PbFCl-type DyOCl by r²SCAN+rVV10 → atomic volume 16.5 Å3/atom
Ag2CdSiSe3S [Cm] by HSE06+D3 → atomic volume 23.8 Å3/atom
hexagonal Dy(OH)3 by r²SCAN+rVV10 → atomic volume 8.4 Å3/atom; vs measured: volume = 8.74 Å³/atom (diffraction)
Tl3InZr2O10 [#2] by r²SCAN → atomic volume 13.4 Å3/atom
Nb2GaC MAX phase [P63/mmc] by r²SCAN → atomic volume 14.4 Å3/atom
GaVI2Br [#63] by r²SCAN+rVV10 → atomic volume 33.3 Å3/atom
Rb2HgH4 [P21/m] by r²SCAN → atomic volume 23.2 Å3/atom
CuTa3S6 [#182] by r²SCAN → atomic volume 17.8 Å3/atom